Computed values

[PBEsol] MoN (Pnma), -2.4% uniaxial strain along [001]: DOS near EF (about ±0.2 eV) = 0.420 states/eV per atom, strain energy Es = 8.151 meV per atom, uniaxial stress (tension positive) = -11.19 GPa
[r²SCAN] SrRuTeO6 (P312): computed band-gap energy = 0.44 eV
[SevenNet-0 (machine-learned potential)] PdNi5 (P-62m): K0 = 208 GPa
[LDA] BiInSe3 (R3m): hole effective mass (harmonic mean over directions) = 0.323 mₑ
[r²SCAN] HfRh (P4/mmm): E_f = -0.91 eV per atom [lab value: HfRh (Pm-3m): formation enthalpy = -191.6 kJ/mol, or -0.9929 eV/atom (experimental value quoted from Topor and Kleppa)]
[PBEsol] IrPd8 (I4/mmm): mass per unit volume = 13.30 g cm⁻³, mean nearest-neighbour (NN) spacing = 2.714 Å, lattice parameter along the a axis = 8.208 Å, c = 3.866 Å, Pd-site bond length averaged over the 12 nearest neighbours = 2.737 Å
[PBEsol] Sr2Au2PAs (P-6m2): K0 = 68 GPa
[HSE06] C2N2Te3 (Pnma): computed Eg^dir = 2.291 eV
[SevenNet-l3i5 (machine-learned potential)] Pt5Au (P-62m): K0 = 199 GPa
[r²SCAN] Ba3CaTa4Ir4 (I4mm), +0.8% uniaxial strain along [100]: volume = 26.8 Å3/atom
[MS-B86bl] P4Te3 (R-3m): volume = 22.1 Å3/atom
[GLLB-SC] InAlP2 (P-4m2), at 2 GPa: computed Eg^dir = 2.885 eV [lab value: Al0.5In0.5P (alloy, F-43m): smallest direct gap = 2.69 eV (film, 5 K)]
[EV93] LaGaH4F2 (I4/mmm): computed Eg^dir = 2.785 eV
[PET-OMat-S (machine-learned potential)] NbCo (Pnma): E_f = -0.05 eV per atom
[PET-OMAD-S (machine-learned potential)] In4BN2As3 (R3m): K0 = 78 GPa
[AM05] TiNbPd4 (C2/m): computed band-gap energy = 0.00 eV